First-principles data

Mg$_2$Pd$_3$Sb in P-3m1, +1.2% equibiaxial strain in (0001)
functional: vdW-DF
DOS within ~0.2 eV of E$_F$: 0.344 states/eV per atom
average in-plane normal stress (+ tensile, − compressive): 1.900 GPa

Mg$_2$NSc$_6$ in Fm-3m
functional: DFT-PBEsol
DOS within ~0.2 eV of E$_F$: 1.126 states/eV per atom
Voigt–Reuss–Hill shear modulus: 41.90 GPa
E$_{Hill}$: 103.6 GPa
second-order elastic constant C$_{11}$: 97.42 GPa
second-order elastic constant C$_{12}$: 49.69 GPa
second-order elastic constant C$_{44}$: 61.07 GPa

L11 PdPt
functional: optB88-vdW
DOS within ~0.2 eV of E$_F$: 2.010 states/eV per atom
mean Fermi velocity ⟨v$_F$⟩: 3.289 10⁵ m/s

tau-AlMn in P4/mmm
functional: r2SCAN+rVV10
DOS within ~0.2 eV of E$_F$: 0.505 states/eV per atom
mean Fermi velocity ⟨v$_F$⟩: 5.423 10⁵ m/s
near-E$_F$ spin polarization: -44.82 %
maximum atom-resolved spin moment: 2.857 μB
experiment: AlMn (τ, P4/mmm): ordered moment = 1.94 μB (for Mn)

C$_3$TiVW in P3m1
functional: DFT (r2SCAN)
DOS within ~0.2 eV of E$_F$: 0.463 states/eV per atom

D03 Fe$_3$Ge, -2.4% [111] uniaxial strain
functional: optB88-vdW
DOS within ~0.2 eV of E$_F$: 0.785 states/eV per atom
mean Fermi velocity ⟨v$_F$⟩: 2.595 10⁵ m/s
near-E$_F$ spin polarization: -22.10 %
maximum atom-resolved spin moment: 2.517 μB
strain energy: 7.086 meV atom⁻¹
uniaxial stress (+ tensile, − compressive): -8.395 GPa
experiment: unstrained Fe3Ge (Pm-3m): ordered moment = 2.2 μB (for Fe, magnetization and Mossbauer spectroscopy)

FeSi in Pm-3m
functional: GW (G0W0 from PBEsol)
DOS within ~0.2 eV of E$_F$: 0.085 states/eV per atom

Ag$_2$GaLaPt in I4mm
functional: mBEEF
DOS within ~0.2 eV of E$_F$: 0.344 states/eV per atom

Au$_2$NiSr in R3m
functional: DFT-PBEsol
DOS within ~0.2 eV of E$_F$: 0.511 states/eV per atom
mean Fermi velocity ⟨v$_F$⟩: 5.430 10⁵ m/s
Voigt–Reuss–Hill shear modulus: 23.77 GPa
E$_{Hill}$: 63.43 GPa
second-order elastic constant C$_{11}$: 131.8 GPa
second-order elastic constant C$_{12}$: 56.38 GPa

Te$_2$Ti in R3m
functional: HSE06+D3(BJ)
DOS within ~0.2 eV of E$_F$: 0.298 states/eV per atom
mean Fermi velocity ⟨v$_F$⟩: 3.017 10⁵ m/s

MnV$_2$ in I4/mmm
functional: HISS
DOS within ~0.2 eV of E$_F$: 0.343 states/eV per atom
mean Fermi velocity ⟨v$_F$⟩: 5.838 10⁵ m/s

MoAlO4 in Cmmm
functional: hybrid DFT (HSE06)
DOS within ~0.2 eV of E$_F$: 0.062 states/eV per atom

Al$_2$STe in R3m, with the lattice vectors of Ga$_2$TeS
functional: DFT (r2SCAN)
DOS within ~0.2 eV of E$_F$: 0.216 states/eV per atom
mean Fermi velocity ⟨v$_F$⟩: 6.475 10⁵ m/s

C15 Cr$_2$Nb in Fd-3m, -1.6% [001] uniaxial strain
functional: DFT (r2SCAN)
DOS within ~0.2 eV of E$_F$: 0.988 states/eV per atom
strain energy: 1.391 meV atom⁻¹
uniaxial stress (+ tensile, − compressive): -2.022 GPa

AuIr$_2$ in I4/mmm
functional: DFT-PBEsol
DOS within ~0.2 eV of E$_F$: 1.056 states/eV per atom
mean Fermi velocity ⟨v$_F$⟩: 3.847 10⁵ m/s
Voigt–Reuss–Hill shear modulus: 105.5 GPa
E$_{Hill}$: 280.6 GPa
second-order elastic constant C$_{11}$: 458.9 GPa
second-order elastic constant C$_{12}$: 195.4 GPa

Ti$_2$VZn in P4/mmm
functional: rSCAN
DOS within ~0.2 eV of E$_F$: 1.357 states/eV per atom
mean Fermi velocity ⟨v$_F$⟩: 2.485 10⁵ m/s

FeV$_2$ in P-3m1
functional: DFT (r2SCAN)
DOS within ~0.2 eV of E$_F$: 0.449 states/eV per atom

IrMnP$_2$Sr in I-4m2
functional: hybrid DFT (HSE06)
DOS within ~0.2 eV of E$_F$: 0.354 states/eV per atom

S$_2$Sc$_3$ in R-3m, under +6.75% shear between [11-20] and [0001]
functional: DFT-PBEsol
DOS within ~0.2 eV of E$_F$: 0.938 states/eV per atom
strain energy: 13.63 meV atom⁻¹
shear stress τ: 3.295 GPa

Nb$_4$W in C2/m
functional: DFT-PBEsol
DOS within ~0.2 eV of E$_F$: 1.172 states/eV per atom

HfTa$_2$ in P-6m2, with the lattice vectors of HfZr$_2$
functional: DFT (LDA)
DOS within ~0.2 eV of E$_F$: 1.310 states/eV per atom
mean Fermi velocity ⟨v$_F$⟩: 3.203 10⁵ m/s

AgAuS$_2$ in C2/m
functional: rVV10
DOS within ~0.2 eV of E$_F$: 0.109 states/eV per atom
Voigt–Reuss–Hill shear modulus: 12.47 GPa
E$_{Hill}$: 33.80 GPa
Poisson's ratio ν$_H$ in the Hill approximation: 0.356
longitudinal wave speed c$_L$ in a polycrystal: 2.784 km s⁻¹
S-wave velocity of the polycrystalline material: 1.318 km s⁻¹

InMg$_2$Zr in P4/mmm
functional: hybrid DFT (HSE06)
DOS within ~0.2 eV of E$_F$: 0.477 states/eV per atom

AgAl$_5$Ga in P4/mmm
functional: WC
remark: doubtful
DOS within ~0.2 eV of E$_F$: 0.380 states/eV per atom